Computed values

HSE06+D3(BJ) predicts that C₂F₆O₆SSeZn (space group No. 146) has a calculated energy gap of 6.20 eV.

GGA-PBEsol gives AgIn₂Sn₂ (space group No. 164) an E_form of 0.06 eV/atom.

HSE gives GeIn (space group No. 227) a calculated energy gap of 0.00 eV.

DFT-LDA gives 2H-elemental silver (remark: without LO-TO splitting) a highest optical phonon frequency at Γ of 182 cm⁻¹.

HSE gives AuSi₃Sr (space group No. 42) a near-Fermi-level density of states (DOS, window half-width ≈ 0.4 eV) of 0.200 states/eV per atom.

MACE-MPA-0 (machine-learned potential) predicts that NbSe₄Zr (space group No. 10) (remark: doubtful: it includes the strain energy of another functional's geometry) has an E_form of -1.05 eV/atom.

DFT-LDA gives LiO₆RuSb₂ (space group No. 146) (remark: doubtful: it relaxed to a cell whose proportions differ from the given one's by over 8%) an average volume per atom of 11.7 A^3/atom.

GGA-PBEsol predicts that MgHg4S5 (space group I-4m2) has an elastic modulus C44 of 24.27 GPa, a Poisson's ratio (Voigt–Reuss–Hill average) of 0.377, a longitudinal acoustic velocity (polycrystalline average) of 3.493 km s⁻¹, a shear sound speed (polycrystalline) of 1.555 km s⁻¹ and a ΘD (elastic) of 179.2 K.

r²SCAN+rVV10 predicts that Cl₂PtTe (space group No. 11) has a lowest ω_opt(Γ) (< 0 if imaginary) of 43.15 cm⁻¹.

r²SCAN+rVV10 predicts that AlCaNi₃Zn (space group No. 10) (uniaxial ε_[100] = -1.5%, ε⊥ = 0) has a near-Fermi-level density of states (DOS, window half-width ≈ 0.2 eV) of 0.530 states/eV per atom, a strain energy per atom of 2.012 meV per atom and a σ (uniaxial, tension positive) of -3.018 GPa.

r²SCAN gives Ba4Ta2O9 (space group P63/m) an average volume per atom of 17.7 A^3/atom. Measurements on Ba4Ta2O9 (P63/m) find a volume of 17.83 Å³/atom (diffraction).

PET-OMAD-S (machine-learned potential) gives AlIn₅P₆ (space group No. 25) an average volume per atom of 24.5 A^3/atom.

DFT-LDA gives AgAlSSe (space group No. 6) (remark: doubtful: it includes the strain energy of another functional's geometry) an E_form of -0.54 eV/atom.

HISS gives TaNiSi (space group F-43m) an average volume per atom of 14.6 A^3/atom.

ωB97X gives Ga₈P₅Sb₃ (space group No. 6) a calculated energy gap of 4.70 eV.

N12 gives Mo₃Pb (space group No. 223) an E_form of 0.39 eV/atom.